DFT results

formula & symmetry & theory & average volume per atom [Å³/atom] & measured \\
\hline
Y6Ni16Ge7 & Fm-3m & DFT (r2SCAN) & 14.4 & - \\
monoclinic Y(O$_{2}$)(OH)·3H$_{2}$O & P2$_{1}$/m & r²SCAN+rVV10 & 8.9 & - \\
cubic Zn$_{2}$CoTa & F$\bar{4}$3m & DFT (r2SCAN) & 13.5 & - \\
tetragonal Sn$_{9}$IrLiK$_{4}$ & I4mm & DFT-PBEsol & 34.5 & - \\
monoclinic V$_{4}$O$_{9}$ & C2/m & r²SCAN+U & 14.1 & V4O9 (Pnma): volume = 11.76 Å³/atom (diffraction) \\
half-Heusler PdHoSb & - & r²SCANh & 23.1 & - \\
tetragonal Al$_{2}$Ir$_{3}$Co$_{3}$ & P4/mmm & DFT (r2SCAN) & 12.7 & - \\
orthorhombic Sn$_{2}$Nb$_{3}$B$_{4}$ & Immm & DFT (r2SCAN) & 13.8 & - \\
tetragonal InHf$_{2}$ScN & P4/mmm & DFT (r2SCAN) & 17.6 & - \\
tetragonal Sc$_{2}$Te & P4/nmm & DFT (r2SCAN) & 22.8 & - \\
KNaBaCu4O8 & Pmmn & r²SCAN+U & 15.5 & - \\
tetragonal ordered Mg$_{0.4}$Cd$_{0.6}$Se & I$\bar{4}$m2 & r²SCAN+rVV10 & 27.4 & - \\
rhombohedral MgSiB$_{2}$O$_{6}$ & R$\bar{3}$ & DFT (r2SCAN) & 8.2 & - \\
hexagonal Mo$_{3}$InO$_{6}$ & P6$_{3}$22 & DFT (r2SCAN) & 14.9 & - \\
trigonal Ta$_{8}$Zr$_{3}$C$_{7}$ & P$\bar{3}$m1 & DFT (r2SCAN) & 13.6 & - \\
LiInZr2S6 & I41/amd & r²SCAN+rVV10 & 22.3 & - \\
hexagonal ScGe & P$\bar{6}$2m & DFT (r2SCAN) & 21.1 & - \\
hexagonal DyCsS$_{2}$ & P6$_{3}$/mmc & r²SCAN+rVV10 & 28.4 & - \\
tetragonal GaCo$_{5}$Mn$_{4}$ & P4/mmm & DFT (r2SCAN) & 11.6 & - \\
monoclinic InCd$_{7}$Mg$_{23}$CuO$_{32}$ & Cm & r²SCANh & 12.8 & - \\
Ir2ZnB2 & I4/mmm & revTPSS & 10.9 & volume = 11.08 Å³/atom (diffraction) \\
monoclinic CuP$_{2}$ & P2$_{1}$/c & r²SCAN+rVV10 & 15.8 & volume = 16.14 Å³/atom (diffraction) \\
tetragonal Ra$_{3}$BaSrO$_{9}$ & P4/nmm & DFT (r2SCAN) & 17.8 & - \\
Nb3Pt3Au2 & P42/n & DFT (r2SCAN) & 16.4 & - \\